Calculations on orthorhombic CaSc2S4 [Pnma] with r2SCANh yield a magnetic moment of 0.00 μB/atom.

With DFT (r2SCAN), we obtain for orthorhombic Ta10Mo2Ni7 [Cmmm] a magnetic moment of 0.00 μB/atom.

Calculations on monoclinic RbKPtC2 [P21/m] with r2SCAN+rVV10 yield a density of 4.68 g/cm³, an energy above competing phases of 2 meV/atom and a cohesive energy of 4.79 eV/atom.

Calculations on hexagonal Li3Tc3Ir4Ag2 [P-6m2] with DFT (r2SCAN) yield a formation energy of -0.17 eV/atom.

Calculations on CuV2O6 [P-1] with DFT (r2SCAN) yield a volume of 12.3 Å³/atom.

Calculations on monoclinic Na2S2O6 (sodium dithionate) [P21/c] with DFT-PBE yield a magnetic moment of 0.00 μB/atom.

When CrVO4 (orthorhombic CrVO4-type (phase III), Cmcm) is measured, the bulk modulus is 63 GPa (300 K, high-pressure powder XRD). With DFT-PBE, we obtain for orthorhombic CrVO4 (chromium vanadate) [Cmmm] a bulk modulus of 228 GPa.

Calculations on tetragonal SrNi2Ge2 [I4/mmm] with DFT (r2SCAN) yield a density of 6.52 g/cm³, an energy above competing phases of -16 meV/atom, a cohesive energy of 4.29 eV/atom and a states at Fermi level of 0.59 per eV per atom.

Calculations on orthorhombic HfTi2O2 [Cmmm] with DFT (r2SCAN) yield a density of 8.43 g/cm³, an energy above competing phases of 82 meV/atom, a cohesive energy of 6.56 eV/atom and a states at Fermi level of 0.31 per eV per atom.

Calculations on cubic CoInF3 [Pm-3m] with r2SCAN+U yield a density of 5.43 g/cm³ and an energy above competing phases of 158 meV/atom.

Calculations on ErRh3B2 [P6/mmm] with DFT-PBE yield a bulk modulus of 215 GPa.

With DFT-PBE, we obtain for hexagonal RbGdF4 [P-6] a volume of 15.8 Å³/atom.

Calculations on rhombohedral perovskite mercury titanate [R3c] with DFT (r2SCAN) yield a density of 8.54 g/cm³, an energy above competing phases of 70 meV/atom and a cohesive energy of 4.82 eV/atom.

Calculations on orthorhombic MgClF (magnesium chloride fluoride) [Pnma] with DFT-PBE yield a density of 2.33 g/cm³, an energy above competing phases of 63 meV/atom and a cohesive energy of 4.01 eV/atom.

With DFT-PBE, we obtain for tetragonal NaMnO4 (sodium permanganate) [I41/a] a magnetic moment of 0.00 μB/atom.

Calculations on rhombohedral YGa3S6 [R3] with DFT (r2SCAN) yield a density of 3.61 g/cm³, an energy above competing phases of 94 meV/atom and a cohesive energy of 4.16 eV/atom.

Calculations on tetragonal Li2MgSiO4 (lithium magnesium orthosilicate) [I-4] with DFT-PBEsol yield a formation energy of -2.63 eV/atom.

With DD-r2SCANH, we obtain for NaH2BCO5 [P21] an excess of the least direct gap over the band gap by DD-r2SCANH of 0.18 eV.

With DFT (r2SCAN), we obtain for Mn2Sb2Te5 [P63/mmc] a density of 6.09 g/cm³, an energy above competing phases of 17 meV/atom and a cohesive energy of 2.86 eV/atom.

With DFT (r2SCAN), we obtain for CuCr2Te2SeCl [Ima2] a formation energy of -0.62 eV/atom.

Calculations on hexagonal ScMgB [P63/mmc] (spin-restricted) with DFT (r2SCAN) yield a shear modulus of 44 GPa and a Young's modulus of 111 GPa.

Calculations on trigonal Th2CCl2 [P-3m1] with r2SCAN+rVV10 yield a volume of 24.2 Å³/atom.

With r2SCAN+rVV10, we obtain for orthorhombic TlAuS [Pmma] a bulk modulus of 33 GPa.

With DFT (r2SCAN), we obtain for tetragonal YRh2B2C [I4/mmm] a formation energy of -0.67 eV/atom.